trigonal C2 Hf3 N1 in P-3m1, #164
functional: DFT-r2SCAN
G: 202 GPa
elastic modulus: 479 GPa

monoclinic La1 Sb1 Te3 in P2/m, #10
functional: r2SCAN+rVV10
net spin moment: 0.0 μB/atom

tetragonal P2 Si1 Zn1 in P-4m2, #115
functional: LAK
density: 3.33 g/cm³
observed: P2 Si1 Zn1 (I-42d): density = 3.39 g/cm³ (X-ray)

tetragonal B1 Ga1 Mn1 in I4/mmm, #139
functional: DFT-r2SCAN
maximum magnetic moment on an individual atom: 2.15 Bohr magnetons
saturation magnetisation μ_0M_s: 0.00 T
Fermi-level spin polarization magnitude: 0.00 %
E(lowest non-FM order) − E(FM): -44 meV per magnetic atom

orthorhombic Cu1 O3 Si1 in Pnma, #62
functional: r2SCAN+U
V/N: 10 Å³/atom
observed: Cu1 O3 Si1 (R-3): volume = 15.50 Å³/atom (diffraction)

C15 LaRu₂
functional: DFT-r2SCAN
remark: the magnetic order is undecided
maximum magnetic moment on an individual atom: 0.19 Bohr magnetons
saturation magnetisation μ_0M_s: 0.07 T
Fermi-level spin polarization magnitude: 44 %
E(lowest non-FM order) − E(FM): 1.2 meV per magnetic atom

tetragonal Mn2 Pt1 in I4₁/amd, #141
functional: DFT-r2SCAN
K_0: 140 GPa

orthorhombic Nb2 Sb1 Ti3 in C222, #21
functional: DFT-r2SCAN
V/N: 18 Å³/atom